tetragonal Cu2CoMnS4 (I-4, tetragonal) by r2SCAN meta-GGA => net magnetization 0.00 Bohr magnetons per atom
orthorhombic CdAlPS (Pmm2, orthorhombic) by r2SCANh => theoretical minimum direct band gap 2.68 eV, density ρ 3.73 g/cc, energy relative to competing phases 22 meV per atom
hexagonal Na2LiP (P63/mmc, hexagonal) by LAK => enthalpy of formation -0.57 eV atom⁻¹
triclinic K2PdCr9S16 (P-1, triclinic) by r2SCAN meta-GGA => V/N 18.7 Å³ per atom
tetragonal LiMnP (P4222, tetragonal) by r2SCAN+rVV10 => V/N 15.9 Å³ per atom
hexagonal WC (P-6m2), no spin by r2SCAN meta-GGA => theoretical band gap Eg 0.00 eV [observed: WC (P-6m2): band gap = 0 eV (a metal, no gap)]
orthorhombic Zn2VO4 (Imma, orthorhombic) by DFT (PBE) => maximum local magnetic moment 0.71 Bohr magnetons, μ_0M_s 0.00 T, energy gain of the FM state over the most stable alternative spin configuration -26 meV per magnetic atom
monoclinic KCrCl3 (P2/m, monoclinic) by r2SCAN+rVV10 => theoretical band gap Eg 2.46 eV
B2O3 (C2) by r2SCAN meta-GGA => V/N 23.6 Å³ per atom [observed: B2O3 (P3121): volume = 9.05 Å³/atom (diffraction)]
Cs2NiVF6 (Fm-3m) by r2SCAN+U => net magnetization 0.50 Bohr magnetons per atom
tetragonal Li2AlBO4 (I-4, tetragonal) by r2SCAN meta-GGA => density ρ 2.79 g/cc, energy relative to competing phases 43 meV per atom, cohesive energy per atom 5.74 eV atom⁻¹
rhombohedral Li2GdPt2As2 (R-3m, rhombohedral) by r2SCAN meta-GGA => enthalpy of formation -1.00 eV atom⁻¹
monoclinic NaMn2HO2 (Cc, monoclinic) by r2SCAN meta-GGA => density ρ 3.59 g/cc, energy relative to competing phases 32 meV per atom, cohesive energy per atom 3.96 eV atom⁻¹
orthorhombic LiAgMnTe2 (Fdd2, orthorhombic) by r2SCAN meta-GGA => density ρ 5.20 g/cc, energy relative to competing phases 39 meV per atom, cohesive energy per atom 3.03 eV atom⁻¹
tetragonal SrVNiAs2 (P4/nmm, tetragonal) by r2SCAN meta-GGA => V/N 19.5 Å³ per atom
tetragonal Fr3SnBr5 (P4/mmm, tetragonal) by r2SCAN+rVV10 => net magnetization 0.00 Bohr magnetons per atom